We ran r²SCAN on Au4Ge4Bi3Sb in P3m1, No. 156 and found that its density is 10.93 g/cm³, its mean distance to the nearest neighbour is 2.697 Å, its lattice constant a is 8.038 Å, its lattice constant c is 4.961 Å, its mean distance from Bi to its 6 nearest neighbours is 3.006 Å and its mean distance from Sb to its 6 nearest neighbours is 2.945 Å. We ran r²SCAN on Sc2In2GaN5 in R-3m, No. 166 and found that its density is 6.653 g/cm³, its mean distance to the nearest neighbour is 2.243 Å, its lattice constant a is 3.208 Å, its lattice constant c is 38.60 Å and its mean distance from the Ga site to its 6 nearest neighbours is 2.193 Å. We ran HSE06 on RbKLiBi in P21/m, No. 11 and found that its density is 3.583 g/cm³, its mean distance to the nearest neighbour is 3.226 Å, its lattice constant a is 6.842 Å, its lattice constant b is 6.478 Å, its lattice constant c is 7.297 Å and its β of the conventional cell is 102.6 °. We ran r²SCAN on Cs3Au2Cl2Br3 in I4/mmm, No. 139 and found that its density is 4.916 g/cm³, its mean distance to the nearest neighbour is 3.020 Å, its lattice constant a is 5.091 Å, its lattice constant c is 28.75 Å and its mean distance from Au to its 5 nearest neighbours is 2.734 Å. We ran r²SCAN+D3(BJ) on TaNb3Se8 in R3m, No. 160 and found that its density is 6.839 g/cm³, its mean distance to the nearest neighbour is 2.580 Å, its lattice constant a is 6.922 Å, its lattice constant c is 19.16 Å, its mean distance from Ta to its 6 nearest neighbours is 2.584 Å and its mean distance from Nb to its 6 nearest neighbours is 2.602 Å. When CoRhSi4 in I422 is calculated with r²SCAN, the density is 5.821 g/cm³, the mean distance to the nearest neighbour is 2.418 Å, the mean distance from Co to its 10 nearest neighbours is 2.475 Å and the mean distance from Rh to its 10 nearest neighbours is 2.475 Å. When NiSn in P213 is calculated with r²SCAN, the density is 9.173 g/cm³, the mean distance to the nearest neighbour is 2.644 Å, the lattice constant a is 5.046 Å and the mean distance from the Sn site to its 7 nearest neighbours is 2.702 Å. When Ba3RhO6 in C2/m is calculated with r²SCAN (remark: not the ground state), the density is 6.083 g/cm³, the mean distance to the nearest neighbour is 2.143 Å, the lattice constant a is 10.43 Å, the lattice constant b is 6.040 Å, the lattice constant c is 6.325 Å and the β of the conventional cell is 123.2 °. When elpasolite Rb2NaInF6 is calculated with HSE06, the density is 4.192 g/cm³, the mean distance to the nearest neighbour is 2.304 Å, the lattice constant a is 8.750 Å and the mean distance from the Na site to its 6 nearest neighbours is 2.296 Å. As measured, it has a = 8.674 Å (cubic elpasolite). When Y4RuAg3 in P4/mmm is calculated with r²SCAN, the density is 7.137 g/cm³, the mean distance to the nearest neighbour is 3.060 Å, the lattice constant a is 3.522 Å, the lattice constant c is 14.64 Å and the mean distance from the Ag site to its 8 nearest neighbours is 3.131 Å. We ran r²SCAN on palladium diphosphide in C2/c, No. 15 and found that its density is 5.538 g/cm³, its mean distance to the nearest neighbour is 2.254 Å, its lattice constant a is 6.891 Å, its lattice constant b is 5.859 Å, its lattice constant c is 5.881 Å and its β of the conventional cell is 121.7 °. When it is measured, the density is 5.631 g/cm³ (NiP2 type, calculated from the unit cell). We ran GGA-PBEsol on Sn3Ge3S2Se2Te2 in Cm, No. 8 and found that its density is 5.814 g/cm³, its mean distance to the nearest neighbour is 2.704 Å, its lattice constant a is 21.21 Å, its lattice constant b is 4.104 Å, its lattice constant c is 7.320 Å and its β of the conventional cell is 109.5 °. When AuRhS2 in R-3m, No. 166 is calculated with GGA-PBEsol, the density is 8.163 g/cm³, the mean distance to the nearest neighbour is 2.300 Å, the lattice constant a is 3.520 Å and the mean distance from the Rh site to its 6 nearest neighbours is 2.342 Å. When Ba2SrIn2As2P2 in Cm, No. 8 is calculated with HSE06, the density is 5.064 g/cm³, the mean distance to the nearest neighbour is 2.802 Å, the lattice constant a is 16.60 Å, the lattice constant b is 4.292 Å, the lattice constant c is 7.835 Å and the β of the conventional cell is 109.3 °. When TiNi2 in Fd-3m, No. 227 (+0.8% [001] uniaxial strain) is calculated with r²SCAN, the density is 7.457 g/cm³, the mean distance to the nearest neighbour is 2.480 Å, the shortest distance from Ni to its first shell of neighbours is 2.344 Å, the longest distance from Ni to its first shell of neighbours is 2.356 Å and the mean transverse strain is -0.248 %. When Zn7S6Se in R3m is calculated with r²SCAN, the density is 4.323 g/cm³, the mean distance to the nearest neighbour is 2.339 Å, the lattice constant a is 3.838 Å, the lattice constant c is 65.84 Å and the mean distance from the Zn site to its 4 nearest neighbours is 2.351 Å. We ran r²SCAN on Y6Zn4InGa in C2/m, No. 12 and found that its density is 5.804 g/cm³, its mean distance to the nearest neighbour is 3.049 Å, its lattice constant a is 15.30 Å, its lattice constant b is 5.085 Å, its lattice constant c is 8.812 Å and its β of the conventional cell is 125.1 °. We ran r²SCAN on WRu2In in P4/mmm, No. 123 and found that its density is 13.21 g/cm³, its mean distance to the nearest neighbour is 2.702 Å, its lattice constant a is 2.994 Å, its lattice constant c is 7.026 Å and its mean distance from the In site to its 8 nearest neighbours is 2.856 Å. When Lu2In in P63/mmc, No. 194 is calculated with GGA-PBEsol, the density is 10.23 g/cm³, the mean distance to the nearest neighbour is 3.076 Å, the lattice constant a is 5.190 Å, the lattice constant c is 6.468 Å and the mean distance from the Lu site to its first shell of neighbours is 3.329 Å. In experiments on it, a = 5.239, c = 6.569 Å (powder). When KCsAl2Si2 in P4mm is calculated with r²SCAN, the density is 2.755 g/cm³, the mean distance to the nearest neighbour is 2.863 Å, the lattice constant a is 4.259 Å, the lattice constant c is 9.375 Å and the mean distance from the Cs site to its 8 nearest neighbours is 3.772 Å. We ran r²SCAN on NbTa5C6 in P-3m1, No. 164 and found that its density is 13.30 g/cm³, its mean distance to the nearest neighbour is 2.228 Å, its lattice constant a is 3.155 Å, its lattice constant c is 15.49 Å and its mean distance from the Nb site to its 6 nearest neighbours is 2.249 Å. When In3GaSe4 in Cmcm is calculated with HSE06, the density is 5.251 g/cm³, the mean distance to the nearest neighbour is 2.624 Å, the lattice constant a is 12.07 Å, the lattice constant b is 6.573 Å, the lattice constant c is 11.64 Å and the mean distance from the Se site to its 2 nearest neighbours is 2.520 Å. We ran r²SCAN on silver phosphate in I-42m, No. 121 and found that its density is 6.074 g/cm³, its mean distance to the nearest neighbour is 1.846 Å, its lattice constant a is 4.874 Å, its lattice constant c is 9.634 Å and its mean distance from the Ag site to its 4 nearest neighbours is 2.347 Å. In the lab, Ag3PO4 (P-43n) shows a density of 6.37 g/cm³. When Cd3MgS2Te2 in R3m, No. 160 is calculated with r²SCAN, the density is 4.778 g/cm³, the mean distance to the nearest neighbour is 2.588 Å, the lattice constant a is 4.373 Å, the lattice constant c is 42.86 Å and the mean distance from the Mg site to its 4 nearest neighbours is 2.664 Å. When BeCu2PbSe4 in I-42m, No. 121 is calculated with r²SCAN, the density is 6.145 g/cm³, the mean distance to the nearest neighbour is 2.348 Å, the lattice constant a is 5.671 Å, the lattice constant c is 11.08 Å and the mean distance from the Pb site to its 4 nearest neighbours is 2.750 Å. When CoNiCd2 in P4/mmm, No. 123 is calculated with r²SCAN, the density is 9.379 g/cm³, the mean distance to the nearest neighbour is 2.701 Å, the lattice constant a is 2.937 Å, the lattice constant c is 7.030 Å and the mean distance from the Cd site to its 12 nearest neighbours is 2.793 Å. We ran r²SCAN on CdMg4S2Se3 in Imm2 and found that its density is 3.357 g/cm³, its mean distance to the nearest neighbour is 2.525 Å, its lattice constant a is 4.164 Å, its lattice constant b is 4.164 Å, its lattice constant c is 29.14 Å and its mean distance from the Mg site to its 4 nearest neighbours is 2.518 Å. When Hf2NiAu in P4mm, No. 99 is calculated with r²SCAN, the density is 14.44 g/cm³, the mean distance to the nearest neighbour is 2.751 Å, the lattice constant a is 3.340 Å, the lattice constant c is 6.315 Å and the mean distance from the Hf site to its 14 nearest neighbours is 3.070 Å. When SnGePb4 in P3m1 is calculated with GGA-PBEsol, the density is 7.661 g/cm³, the mean distance to the nearest neighbour is 2.833 Å, the lattice constant a is 4.689 Å, the lattice constant c is 23.23 Å and the mean distance from the Pb site to its 4 nearest neighbours is 2.931 Å. When Au2ZnSiTe4 in I-42m, No. 121 is calculated with r²SCAN, the density is 7.045 g/cm³, the mean distance to the nearest neighbour is 2.622 Å, the lattice constant a is 6.131 Å, the lattice constant c is 12.51 Å and the mean distance from the Au site to its 4 nearest neighbours is 2.714 Å. When Pb3ZnS4 in Amm2, No. 38 is calculated with r²SCAN, the density is 6.858 g/cm³, the mean distance to the nearest neighbour is 2.591 Å, the lattice constant a is 8.279 Å, the lattice constant b is 3.952 Å, the lattice constant c is 12.06 Å and the mean distance from the Zn site to its first shell of neighbours is 2.313 Å. When Zr2MoRh in P4/mmm is calculated with r²SCAN, the density is 8.758 g/cm³, the mean distance to the nearest neighbour is 2.862 Å, the lattice constant a is 3.306 Å, the lattice constant c is 6.614 Å and the mean distance from the Rh site to its 14 nearest neighbours is 3.055 Å.